| compound | symmetry | system | theory | remark | result | experiment |
|---|---|---|---|---|---|---|
| trigonal Al3AsP2 | P3m1 | - | LDA | - | theoretical energy gap 1.20 eV | - |
| tetragonal AsLiO2 | P4mm | - | PBE+D3(BJ) | - | hole conductivity effective mass (directional harmonic mean) 0.941 mₑ | - |
| rhombohedral Co3Li2NiO8 | R3m | P = 4.5 GPa | PBE | - | ΔV/V0 -3.045 % | - |
| hexagonal Ni12P7V2 | P-6 | - | PBE | - | maximum local spin moment 0.000 μ_B | - |
| cubic AlN4Y3 | P-43m | - | revPBE | - | mean atomic volume 16.5 Å3/atom | - |
| tetragonal Fe2Ga4Ge4MoW | I-42m | - | MACE-MPA-0 (machine-learned potential) | - | mean atomic volume 15.6 Å3/atom | - |
| rhombohedral HNaO6V2 | R3 | - | PBEsol | - | mean atomic volume 10.8 Å3/atom | - |
| FeB-type HfSi | - | - | PBE | - | unit-cell parameter a 6.897 angstrom; b-axis lattice constant 3.792 angstrom; lattice constant c 5.245 angstrom; ρ 10.00 g cm⁻³; ⟨dNN⟩ 2.590 angstrom; min. Si–1NN distance 2.470 angstrom | a = 6.889, b = 3.772, c = 5.223 Å (diffraction, on the paper's own axes), density 10.27 g/cm³ (FeB type) |
| trigonal Ga5In3S2Se6 | P3m1 | under biaxial strain of -1% in the (0001) plane | rev-vdW-DF2 | - | hole conductivity effective mass (directional harmonic mean) 0.241 mₑ; energy relative to the unstrained structure 1.748 meV per atom; direction-averaged in-plane stress σip (positive for tension) -1.005 GPa | - |
| Pb2BiVO6 | P4/mmm | at 6 GPa | PBEsol | not the ground state | unit-cell parameter a 4.092 angstrom; lattice constant c 8.008 angstrom; ρ 9.540 g cm⁻³; ⟨dNN⟩ 2.095 angstrom; min. V–1NN distance 1.791 angstrom; longest V–neighbour distance in the first coordination sphere 1.791 angstrom | - |
| tetragonal O2Si | I4_1/amd | uniaxial strain ε = -2.4% along [100] | PBE | - | energy relative to the unstrained structure 6.814 meV per atom; tension-positive uniaxial stress -10.13 GPa | - |
| RuCoNi | P3m1 | - | r2SCAN | - | magnetization M 1.01 μ_B/atom | - |
| Sr2TiNbO6 | P4/mmm | - | revTPSS | - | density of states within about 0.2 eV of the Fermi energy 0.194 states/eV per atom | - |
| Sn2GeSi | Pmm2 | - | r2SCAN | doubtful | density of states within about 0.2 eV of the Fermi energy 0.042 states/eV per atom | - |
| rhombohedral AgAsBiI | R3m | - | LDA | doubtful | G_VRH 12.66 GPa; VRH Young's modulus 35.00 GPa; elastic modulus C11 77.96 GPa; elastic modulus C12 42.83 GPa; elastic modulus C13 39.21 GPa; elastic modulus C33 55.34 GPa | - |
| monoclinic GeO8Ti2Zr | P2 | uniaxial strain ε = +3% along [010] | PBE | doubtful | hole conductivity effective mass (directional harmonic mean) 3.360 mₑ | - |